Computed values

compound & symmetry & case & method & remark & result & observed \\
\hline
Ta4Pt5Pd & P4/mmm & +4.5% uniaxial strain along [100] & optB88-vdW & - & near-Fermi-level density of states (DOS, window half-width ≈ 0.2 eV) 0.755 states/eV per atom & - \\
SnSi$_{4}$C & Imm2 & -2.4% (001) biaxial strain & LDA & - & near-Fermi-level density of states (DOS, window half-width ≈ 0.2 eV) 0.202 states/eV per atom; energy relative to the unstrained structure 10.95 meV atom⁻¹; ⟨σ$_{∥}$⟩ (tension positive) -4.464 GPa & - \\
TiTaRh$_{5}$Pt & Pmm2 & - & BLYP & - & volume per atom 15 Å^3/atom & - \\
C$_{5}$H$_{4}$N$_{2}$O$_{3}$S$_{2}$ & P$\bar{1}$ & at 2 GPa & rVV10 & - & volume per atom 10 Å^3/atom & C5H4N2O3S2 (P-1) at ambient pressure: volume = 11.38 Å³/atom (293 K, diffraction) \\
AuTaBr$_{6}$ & R$\bar{3}$ & - & TASK & - & calculated VBM–CBM gap 1.2 eV & - \\
Sc$_{5}$Ag$_{4}$Zn & P4/mmm & -4.5% [110] uniaxial strain, lateral dimensions fixed & GGA-PBEsol & - & near-Fermi-level density of states (DOS, window half-width ≈ 0.2 eV) 0.860 states/eV per atom; uniaxial stress σ (positive in tension) -7.472 GPa & - \\
Ti$_{5}$Fe$_{4}$Rh & P4/mmm & - & TM & - & near-Fermi-level density of states (DOS, window half-width ≈ 0.2 eV) 0.582 states/eV per atom; spin polarization ratio near the Fermi energy 34.89 %; largest on-site spin moment 0.499 μ_B & - \\
W$_{3}$MoO$_{12}$ & I4mm & uniaxial strain ε = +1.2% along [100] & GGA-PBEsol & - & median optical transition energy E$_{med}$ 4.141 eV; energy relative to the unstrained structure 2.811 meV atom⁻¹; uniaxial stress σ (positive in tension) 5.590 GPa & - \\
Mo$_{4}$RhPt$_{2}$Ni & Amm2 & - & LDA & - & near-Fermi-level density of states (DOS, window half-width ≈ 0.2 eV) 1.030 states/eV per atom & - \\
BaPdS$_{2}$ & Cmcm & -1% (001) biaxial strain & LDA & - & calculated E$_{g}$ (direct) 0.441 eV & - \\
rutile TiO$_{2}$ & - & - & HSE & - & volume per atom 10 Å^3/atom & volume = 10.39 Å³/atom (300 K, diffraction) \\
CrRu & Pm-3m & - & r²SCAN & - & magnetic moment per atom 1.1 Bohr magnetons per atom & - \\
YInIr2O7 & Imma & - & r²SCAN+rVV10 & - & volume per atom 12 Å^3/atom & - \\
Cd$_{3}$Hg$_{2}$SSe$_{4}$ & R3m & uniaxial strain ε = +2% along [0001] & r²SCAN & - & mean strain normal to the load axis -0.623 % & - \\
Cu$_{4}$Al$_{2}$InBS$_{8}$ & C2 & +1% (001) biaxial strain & HSE & - & calculated E$_{g}$ (direct) 2.628 eV & - \\
InAl5P2As4 & P3m1 & -0.5% biaxial strain in the (0001) plane & r²SCAN+D3(BJ) & - & directional harmonic mean hole mass ⟨1/m$_{h}$*⟩⁻¹ 0.310 mₑ; median optical transition energy E$_{med}$ 4.881 eV & - \\
Ta$_{2}$W$_{5}$ & C2/m & (001) plane strained biaxially by +3%, remaining dimensions unchanged & EAM (force field) & - & energy relative to the unstrained structure 52.29 meV atom⁻¹; ⟨σ$_{∥}$⟩ (tension positive) 15.79 GPa & - \\
Ga$_{2}$BiSbO$_{8}$ & Immm & - & MACE-MPA-0 (machine-learned potential) & - & VRH shear modulus G 79.89 GPa; E$_{VRH}$ 206.9 GPa; Poisson's ratio (Hill) 0.295; polycrystalline P-wave velocity 6.256 km s⁻¹; polycrystalline transverse sound velocity 3.374 km s⁻¹; Θ$_{D}$ (elastic) 492.6 K & - \\
Mn2Co2Pd2GaAl & P-4m2 & - & AM05 & - & near-Fermi-level density of states (DOS, window half-width ≈ 0.2 eV) 0.413 states/eV per atom; spin polarization ratio near the Fermi energy 5.48 %; largest on-site spin moment 3.472 μ_B & - \\
Zr4MoGa & P4/mcc & - & MACE-MPA-0 (machine-learned potential) & - & C$_{44}$ 41.36 GPa; Poisson's ratio (Hill) 0.372; polycrystalline P-wave velocity 4.444 km s⁻¹; polycrystalline transverse sound velocity 2.005 km s⁻¹; Θ$_{D}$ (elastic) 244.8 K & - \\
Ti$_{2}$TaIr & Ama2 & - & r²SCAN & - & lattice parameter a 5.051 Å; b-axis lattice constant 7.144 Å; lattice constant c 7.118 Å; density ρ 12.13 g/cm3; nearest-neighbor distance averaged over all atoms 2.590 Å & - \\
YSiGe & P6$_{3}$/mmc & - & r²SCAN & - & E$_{form}$ -0.5 eV/atom & - \\
CS2 & Pbcn & - & rMS-RPBEl & doubtful & m$_{e}$* 1.80 mₑ & - \\
Bi$_{2}$O$_{2}$Se & I4/mmm & - & GGA-PBEsol & - & volume per atom 18 Å^3/atom & volume = 18.49 Å³/atom (diffraction) \\
LaZrNi2Ge2 & P-3m1 & - & GGA-PBEsol & - & near-Fermi-level density of states (DOS, window half-width ≈ 0.2 eV) 0.594 states/eV per atom & - \\
Gd$_{3}$FeIn & Pm$\bar{3}$m & - & PBEsol+U & doubtful & near-Fermi-level density of states (DOS, window half-width ≈ 0.2 eV) 0.890 states/eV per atom; spin polarization ratio near the Fermi energy 20.47 %; largest on-site spin moment 7.091 μ_B & - \\
Hf$_{8}$V & I4/mmm & - & MACE-MPA-0 (machine-learned potential) & - & E$_{form}$ 0.2 eV/atom & - \\
VMnFeGa & P$\bar{4}$3m & - & SevenNet-0 (machine-learned potential) & - & volume per atom 12 Å^3/atom & - \\
GeSi$_{2}$O$_{6}$ & C222 & -1.6% (001) biaxial strain & r²SCAN & - & volume per atom 14 Å^3/atom & - \\
Ti$_{2}$Fe$_{2}$Co$_{2}$AlGa & P$\bar{4}$m2 & keeping the Ti$_{2}$Fe$_{2}$Ir$_{2}$AlGa lattice & HSE & - & calculated VBM–CBM gap 1.2 eV & - \\
Sr$_{2}$Mn$_{3}$Sb$_{2}$O$_{2}$ & I4/mmm & moments aligned ferromagnetically & MS-PBEl & - & magnetic moment per atom 1.5 Bohr magnetons per atom & - \\
HgZn$_{2}$S$_{2}$Se & P3m1 & - & LDA & without LO-TO splitting & highest Γ-point phonon frequency 326 cm⁻¹ & - \\